Calculated properties

sX-LDA predicts that a (010)-oriented surface of MnSbS2Cl in Pnma (3.8 Å thick) (remark: not the ground state) has a calculated E_gap of 2.78 eV.
DFT (PBEsol) gives a (001)-oriented surface of NiCuAl intermetallic in Cmcm (3.8 Å thick) a surface energy σ of 2.09 J m⁻².
rVV10 gives a neutral S vacancy (site 5 of 6) in Sn5S6Se4 in P3m1 (45-atom cell, from the pure elements) an E_f of 1.23 eV.
rSCAN predicts that MgTa2O6 in C2/m has an atomic volume of 12.3 Å³ per atom. Experiment gives MgTa2O6 (P42/mnm) a volume of 11.38 Å³/atom (diffraction).
HISS predicts that a (110)-oriented surface of CuZnBi intermetallic in F-43m (8.7 Å thick) has a calculated E_gap of 0.00 eV.
MACE-MPA-0 (machine-learned potential) predicts that the (110) surface of FeRhAl2 in P4/mmm (8.2 Å film) has a surface energy σ of 1.95 J m⁻².
r2SCAN meta-GGA gives a Zn dopant on an In site (Zn_In) in Mg3Au2In intermetallic in Pmc2_1 (1/4 substitution) an a-axis lattice constant of 4.464 angstrom, a cell length b of 8.611 angstrom, a lattice constant c of 5.946 angstrom, an average distance from the dopant site to its 13 nearest neighbors of 3.079 angstrom and a ΔV_atom/V_atom of -2.974 %.
DFT (PBEsol) predicts that Sn3Ge3SeS3Te2 in Cm has a mean nearest-neighbour (NN) distance of selenium for a coordination number of 3 of 2.679 angstrom and a mean nearest-neighbour (NN) distance of sulfur for a coordination number of 3 of 2.716 angstrom.
r²SCAN+rVV10 gives Cs2AgFeCl6 (cesium silver iron chloride) in Fm-3m (remark: not the ground state) a largest local magnetic moment (spin contribution) of 4.026 Bohr magnetons. Experiment gives Cs2AgFeCl6 (Fm-3m) an ordered moment of 3.5 μB (for Fe, 1.5 K, neutron powder diffraction).
r²SCAN+D3(BJ)-ATM gives a freestanding sheet of NbVS5 (niobium vanadium sulfide) in P2_1/m (1L nanosheet) an energy of cleavage of 0.35 J m⁻².
HSE06+D3(BJ) predicts that a neutral S-on-Sn antisite (site 2 of 2) in Hf3Sn2S3Se7 in P3m1 (45-atom cell) has a calculated largest energy gap near the Fermi level of 1.381 eV and a calculated HOMO-LUMO gap of 1.381 eV.
r2SCAN meta-GGA gives a (100)-oriented surface of In4SbSe3 in I4/mmm (11.8 Å thick) a WF of 4.27 eV.